tin disulfide in #227, +3.6% shear strain between [001] and [110]
functional: DD-r2SCANH
theoretical E_g (direct): 2.367 eV
lab value: unstrained SnS2 (P-3m1): smallest direct gap = 2.88 eV (optical measurement)

YRu in P63/mmc
functional: PET-OMAD-S (machine-learned potential)
Θ_D (elastic): 297.7 K

indium in #166
functional: hybrid DFT (HSE06)
atomic volume: 26.9 A^3/atom
lab value: In (I4/mmm): volume = 26.14 Å³/atom (diffraction)

V2NbSi in #40, +1% biaxial strain in the (100) plane
functional: DFT (r2SCAN)
DOS within ~0.2 eV of E_F: 1.352 states/eV per atom
E_strained − E_unstrained: 3.876 meV per atom
mean in-plane stress (negative in compression): 3.378 GPa

Nb3BC3 in #44
functional: PET-OMat-S (machine-learned potential)
shear modulus (VRH average): 113.9 GPa
Hill Young's modulus E_H: 299.7 GPa
Poisson's ratio (Voigt–Reuss–Hill average): 0.315
longitudinal wave velocity of the polycrystalline aggregate: 7.675 km/s
aggregate shear-wave velocity V_S: 3.988 km/s
Θ_D (elastic): 601.5 K

Mg4Ba4AsP3O2 in #38, -1.5% biaxial strain in the (010) plane
functional: hybrid DFT (HSE06)
atomic volume: 22.0 A^3/atom

V2W2CN3 in #65
functional: DFT (r2SCAN)
E_f: -0.41 eV/atom

Pd5PtAs in #123, +1.5% biaxial strain in the (001) plane
functional: r2SCAN+rVV10
DOS within ~0.2 eV of E_F: 0.641 states/eV per atom

C4H15B11Br6Pb in #2
functional: DD-RSH-CAM
theoretical band gap: 6.52 eV

MnCrAs2 in #31
functional: DFT-PBEsol
E_f: -0.27 eV/atom

CaEuFe4Si4 in Cmmm, -3% biaxial strain in the (010) plane, other dimensions held
functional: MACE-MPA-0 (machine-learned potential)
E_strained − E_unstrained: 22.92 meV per atom
mean in-plane stress (negative in compression): -8.308 GPa

Zn3Mg3S4Se2 in #156
functional: TASK
theoretical E_g (direct): 3.688 eV

CoSc5 in #12
functional: PET-OMat-S (machine-learned potential)
remark: without LO-TO splitting
maximum zone-center phonon frequency (no LO-TO splitting): 235 cm^-1

bismuth arsenate in #141
functional: mBJ
remark: doubtful
hole effective mass (harmonic mean over directions): 0.906 mₑ

YNaCl2Br2 in #160
functional: PET-OMat-S (machine-learned potential)
remark: without LO-TO splitting
maximum zone-center phonon frequency (no LO-TO splitting): 235 cm^-1

Ca5Pb4Al in P4/mmm, at 0.5 GPa
functional: r2SCAN+rVV10
DOS within ~0.2 eV of E_F: 0.353 states/eV per atom

C9H14I6N2O4 in #4
functional: rVV10
average electron effective mass: 1.94 mₑ

FeCo2Rh in Pmm2
functional: DFT (LDA)
remark: not the ground state; doubtful: it includes the strain energy of another functional's geometry
ΔE relative to I-4m2: 6.50 meV per atom

OsO2F4 in #169, +0.5% biaxial strain in the (0001) plane
functional: DFT (LDA)
atomic volume: 11.8 A^3/atom

V2Hf2C3N in #166
functional: hybrid DFT (HSE06)
E_f: -0.95 eV/atom

Ti5CrMn6 in Immm, on the lattice of V5CrMn6
functional: DFT-PBEsol
DOS within ~0.4 eV of E_F: 0.819 states/eV per atom

Al3Ni3PtCo in #38
functional: BEEF-vdW
remark: doubtful: it includes the strain energy of another functional's geometry
E_f: -0.50 eV/atom

scandium disilicide in #225
functional: sX-LDA
DOS within ~0.2 eV of E_F: 0.428 states/eV per atom
average electron speed at the Fermi level: 8.478 10⁵ m/s

Ni2In in P-3m1
functional: DFT (r2SCAN)
atomic volume: 13.5 A^3/atom
lab value: Ni2In (P63/mmc): volume = 12.97 Å³/atom (diffraction)

β-lithium orthotantalate, -1% uniaxial strain along [100]
functional: DFT (r2SCAN)
atomic volume: 9.3 A^3/atom
lab value: unstrained Li3TaO4 (C2/c): volume = 9.43 Å³/atom (293 K, diffraction)

Al5NiPtRu3 in #99, +4.5% shear strain between [001] and [100]
functional: DFT-PBEsol
DOS within ~0.2 eV of E_F: 0.431 states/eV per atom
E_strained − E_unstrained: 9.317 meV per atom
τ: 5.080 GPa

InAlGa6As7Sb in #8, -1% uniaxial strain along [001]
functional: DFT-PBEsol
theoretical E_g (direct): 0.268 eV

Mo2Ag3CuTe8 in #22, +1% biaxial strain in the (010) plane
functional: GW (G₀W₀@r2SCAN)
theoretical E_g (direct): 0.953 eV

VZr2S4Te2 in #8, +4.5% shear strain between [010] and [001]
functional: r2SCAN+D3(BJ)
DOS within ~0.2 eV of E_F: 0.392 states/eV per atom
spin polarisation in the vicinity of the Fermi level: 70.27 %
maximum site-projected spin moment: 1.534 μB
E_strained − E_unstrained: 4.185 meV per atom
τ: 1.192 GPa

In2Au4SbBi in #67
functional: DFT-PBEsol
remark: doubtful
DOS within ~0.4 eV of E_F: 0.419 states/eV per atom

rubidium tetrafluoromanganate(II) in #139
functional: hybrid DFT (HSE06)
theoretical band gap: 3.98 eV

calcium astatide in #164
functional: rev-vdW-DF2
hole effective mass (harmonic mean over directions): 0.499 mₑ